DFT results

- hexagonal LaCl3 (space group P6_3/m), -1.5% biaxial strain parallel to (0001): WC calculated lowest direct band-gap energy E_dir 4.013 eV [measured: unstrained LaCl3 (P63/m): band gap 7.0 eV]
- wurtzite MgS (space group P6_3mc): HSE06@PBE calculated lowest direct band-gap energy E_dir 4.480 eV